DFT results

GGA-PBEsol gives the neutral tellurium vacancy (V_Te) (site 2 of 6) in PbCd₂Te₃ in Cm, #8 (36 atoms per supercell) a theoretical largest Eg near the Fermi energy of 0.762 eV and a theoretical gap between the highest occupied and lowest unoccupied levels of 0.762 eV. HSE06 gives In₇GaAs₇Sb in Cm, #8 a theoretical largest Eg near the Fermi energy of 0.359 eV and a theoretical gap between the highest occupied and lowest unoccupied levels of 0.359 eV. RS-DDH predicts that the neutral tellurium vacancy (V_Te) in CsRbTe in P4/nmm, #129 (24 atoms per supercell) (remark: doubtful) has a theoretical largest Eg near the Fermi energy of 1.822 eV. HSE12 gives vanadium substituting for silicon in wurtzite-derived zinc silicon nitride (sublattice concentration 1/8) a theoretical largest Eg near the Fermi energy of 3.412 eV, a theoretical gap between the highest occupied and lowest unoccupied levels of 3.412 eV, a M_tot per cell of 1 Bohr magnetons and a max. atomic spin moment ms of 0.833 Bohr magnetons. HSE06 gives InAl₃P₄ in P-4m2, #115 a theoretical largest Eg near the Fermi energy of 2.073 eV and a theoretical gap between the highest occupied and lowest unoccupied levels of 2.073 eV. DD-RSH-CAM predicts that the neutral vanadium vacancy (Vac_V) in alpha-PbBiVO₅ (32 atoms per supercell) has a theoretical largest Eg near the Fermi energy of 2.833 eV, a theoretical gap between the highest occupied and lowest unoccupied levels of 2.833 eV, a M_tot per cell of 1 Bohr magnetons and a max. atomic spin moment ms of 0.562 Bohr magnetons. HSE06 predicts that bismuth substituting for tin (Bi_Sn) in Pb₅SnS₅Te in P3m1, #156 (sublattice concentration 1/4) has a theoretical largest Eg near the Fermi energy of 0.426 eV and a theoretical gap between the highest occupied and lowest unoccupied levels of 0.000 eV. mBEEF gives WMoSe2Te2 in P-3m1 a theoretical largest Eg near the Fermi energy of 0.642 eV and a theoretical gap between the highest occupied and lowest unoccupied levels of 0.642 eV. r²SCAN+D3(BJ) predicts that Al substituting for Hg (site 2 of 2) in CuHgSeBr in Pmma (1 in 8) has a theoretical largest Eg near the Fermi energy of 0.641 eV and a theoretical gap between the highest occupied and lowest unoccupied levels of 0.000 eV. GGA-PBEsol predicts that the neutral tellurium vacancy (V_Te) in Pb₂CdSTe₂ in P-3m1, #164 (24 atoms per supercell) has a theoretical largest Eg near the Fermi energy of 0.227 eV and a theoretical gap between the highest occupied and lowest unoccupied levels of 0.000 eV. HSE06 predicts that the neutral bismuth vacancy (V_Bi) in barium bismuth oxyborate in C2/m, #12 (42 atoms per supercell) has a theoretical largest Eg near the Fermi energy of 1.819 eV, a theoretical gap between the highest occupied and lowest unoccupied levels of 1.616 eV, a M_tot per cell of 1 Bohr magnetons and a max. atomic spin moment ms of 0.432 Bohr magnetons. HSE06 predicts that Ge substituting for In (site 1 of 2) in In2GaAlAs4 in P3m1 (1 in 8) has a theoretical largest Eg near the Fermi energy of 0.444 eV and a theoretical gap between the highest occupied and lowest unoccupied levels of 0.000 eV. r²SCANh gives scandium substituting for barium (Sc_Ba) in barium nickel trioxide in P6₃mc, #186 (sublattice concentration 1/6) a theoretical largest Eg near the Fermi energy of 1.533 eV, a theoretical gap between the highest occupied and lowest unoccupied levels of 0.000 eV, a M_tot per cell of 1 Bohr magnetons and a max. atomic spin moment ms of 0.438 Bohr magnetons. HSE06 gives a neutral native cesium interstitial (Csᵢ) in Cs₂SeS₂ in Cmc2₁, #36 (40 atoms per supercell) a theoretical largest Eg near the Fermi energy of 1.953 eV and a theoretical gap between the highest occupied and lowest unoccupied levels of 0.000 eV. r²SCANh gives scandium substituting for indium (Sc_In) (site 3 of 3) in In₃Al₅N₈ in Cm, #8 (sublattice concentration 1/9) a theoretical largest Eg near the Fermi energy of 3.060 eV and a theoretical gap between the highest occupied and lowest unoccupied levels of 3.060 eV. r²SCAN gives the neutral oxygen vacancy (V_O) (4-fold site) in Bi₂InFeO₆ in R3, #146 (30 atoms per supercell) a theoretical largest Eg near the Fermi energy of 0.711 eV and a theoretical gap between the highest occupied and lowest unoccupied levels of 0.711 eV. DD-RSH-CAM predicts that Sc₅Al₃N₈ in P4mm, #99 has a theoretical largest Eg near the Fermi energy of 1.613 eV and a theoretical gap between the highest occupied and lowest unoccupied levels of 1.613 eV. HSE06 gives arsenic substituting for antimony (As_Sb) in CsCaSbBr₆ in P312, #149 (dopant: As, 16.7%) a theoretical largest Eg near the Fermi energy of 3.819 eV and a theoretical gap between the highest occupied and lowest unoccupied levels of 3.819 eV. sX-LDA predicts that Cd₃ZnS₂Se₂ in Amm2, #38 has a theoretical largest Eg near the Fermi energy of 0.764 eV and a theoretical gap between the highest occupied and lowest unoccupied levels of 0.764 eV. PBE0 predicts that ReGe₁₁N₁₂O₆ in P1, #1 (remark: doubtful) has a theoretical largest Eg near the Fermi energy of 2.494 eV. DD-r²SCANH predicts that nitrogen substituting for oxygen (N_O) (site 2 of 4) in KB₂TaO₆ in Pmn2₁, #31 (sublattice concentration 1/24) (remark: doubtful) has a theoretical largest Eg near the Fermi energy of 4.297 eV. HSE06+D3(BJ) predicts that phosphorus substituting for selenium (P_Se) (site 3 of 5) in InGa₇Te₃Se₅ in P3m1, #156 (sublattice concentration 1/15) has a theoretical largest Eg near the Fermi energy of 0.440 eV and a theoretical gap between the highest occupied and lowest unoccupied levels of 0.000 eV. HSE03 predicts that aluminum substituting for tantalum (Al_Ta) in rhombohedral double perovskite Ba₂BiTaO₆ (sublattice concentration 1/4) has a theoretical largest Eg near the Fermi energy of 1.641 eV and a theoretical gap between the highest occupied and lowest unoccupied levels of 0.825 eV. In experiments on Ba2BiTaO6 (R-3), the band gap is 3.2 eV (film, 40 nm, optical absorption). HSE06 predicts that nitrogen substituting for oxygen (N_O) in La₃SeO₃ in R-3, #148 (dopant: N, 16.7%) has a theoretical largest Eg near the Fermi energy of 1.423 eV, a theoretical gap between the highest occupied and lowest unoccupied levels of 0.811 eV, a M_tot per cell of 1 Bohr magnetons and a max. atomic spin moment ms of 0.021 Bohr magnetons.